{"formula": "orthorhombic RhZr3O", "sg": "Pnma", "case": "no spin", "xc": "DFT-r2SCAN", "atomic volume [Å^3/atom]": 16.8}
{"formula": "orthorhombic WY3O7", "sg": "Cmcm", "xc": "r2SCAN+U", "atomic volume [Å^3/atom]": 13.1}
{"formula": "tetragonal Sn3O4 (tritin tetraoxide)", "sg": "P4_2/mbc", "xc": "DFT-r2SCAN", "atomic volume [Å^3/atom]": 16.7}
{"formula": "orthorhombic Mo5Ta3", "sg": "Immm", "xc": "optB86b-vdW", "atomic volume [Å^3/atom]": 16.3}
{"formula": "Ba2InTaO6", "sg": "Fm-3m", "xc": "r2SCAN+rVV10", "atomic volume [Å^3/atom]": 14.2}
{"formula": "orthorhombic W3Sr5O14", "sg": "Aea2", "xc": "DFT-r2SCAN", "atomic volume [Å^3/atom]": 14.3}
{"formula": "Hf3Re2Au", "sg": "P4/mmm", "xc": "DFT-r2SCAN", "atomic volume [Å^3/atom]": 18.1}
{"formula": "ZnCo3Fe8O16", "sg": "P1", "xc": "r2SCAN+U", "atomic volume [Å^3/atom]": 10.6}
{"formula": "monoclinic Rh2Sc3Y2", "sg": "C2/m", "xc": "DFT-r2SCAN", "atomic volume [Å^3/atom]": 23.0}
{"formula": "monoclinic Ho5SiS5", "sg": "C2/m", "xc": "DFT-r2SCAN", "atomic volume [Å^3/atom]": 23.3}
{"formula": "orthorhombic Sc3CAs", "sg": "Cmcm", "xc": "r2SCAN+rVV10", "atomic volume [Å^3/atom]": 17.2}
{"formula": "cubic Al3Co3Si4", "sg": "Im-3m", "xc": "DFT-r2SCAN", "atomic volume [Å^3/atom]": 13.0}
{"formula": "tetragonal Sn2ZrO6", "sg": "P4_2/mnm", "xc": "DFT-r2SCAN", "atomic volume [Å^3/atom]": 12.4}
{"formula": "AgIn5S8", "sg": "F-43m", "xc": "r2SCAN+rVV10", "atomic volume [Å^3/atom]": 22.7}
{"formula": "rhombohedral P2Te3", "sg": "R-3m", "xc": "r2SCAN+D4", "atomic volume [Å^3/atom]": 26.1}
{"formula": "tetragonal Cd4TeSe2S", "sg": "I-42m", "xc": "r2SCAN+rVV10", "atomic volume [Å^3/atom]": 28.9}
{"formula": "tetragonal Mg2BaGe2", "sg": "I4/mmm", "xc": "DFT-r2SCAN", "atomic volume [Å^3/atom]": 24.7, "measured": "volume = 24.71 Å³/atom (diffraction)"}
{"formula": "monoclinic Sc6AsSe5", "sg": "C2/m", "xc": "DFT-r2SCAN", "atomic volume [Å^3/atom]": 20.5}
{"formula": "monoclinic CrP2O7", "sg": "P2_1", "xc": "DFT-r2SCAN", "atomic volume [Å^3/atom]": 12.3}
{"formula": "Y4ZrRh5", "sg": "P4/mmm", "xc": "DFT-r2SCAN", "atomic volume [Å^3/atom]": 19.5}
{"formula": "tetragonal NiCoScSi3", "sg": "I4/mmm", "xc": "DFT-r2SCAN", "atomic volume [Å^3/atom]": 13.9}
{"formula": "orthorhombic Ga3Sr2", "sg": "Cmcm", "xc": "r2SCAN+rVV10", "atomic volume [Å^3/atom]": 27.5}
{"formula": "Sc6ZnTe2", "sg": "P-62m", "xc": "DFT (LDA)", "atomic volume [Å^3/atom]": 20.7}
{"formula": "Ag2SiP2", "sg": "I-42d", "xc": "DFT-r2SCAN", "atomic volume [Å^3/atom]": 18.8}
{"formula": "hexagonal GaMoNbC", "sg": "P6_3mc", "xc": "DFT-r2SCAN", "atomic volume [Å^3/atom]": 13.8}
{"formula": "SrRh6Si4", "sg": "P-6m2", "xc": "DFT-r2SCAN", "atomic volume [Å^3/atom]": 14.7}
{"formula": "tetragonal BiSn2Ga", "sg": "I-42d", "xc": "r2SCAN+rVV10", "atomic volume [Å^3/atom]": 33.4}
{"formula": "SrCa3La2Bi2O12", "sg": "P1", "xc": "r2SCANh", "atomic volume [Å^3/atom]": 14.5}
{"formula": "CeSi", "sg": "Pnma", "xc": "DFT-r2SCAN", "atomic volume [Å^3/atom]": 24.4, "measured": "volume = 24.42 Å³/atom (diffraction)"}
{"formula": "tetragonal VMg4O5", "sg": "I4/m", "xc": "r2SCAN+U", "atomic volume [Å^3/atom]": 9.5}
{"formula": "tetragonal Ga5CuS8", "sg": "P-42m", "xc": "DFT-r2SCAN", "atomic volume [Å^3/atom]": 20.6}
{"formula": "cubic MoKRb2Cl6", "sg": "Fm-3m", "xc": "DFT-HSE06", "atomic volume [Å^3/atom]": 31.5}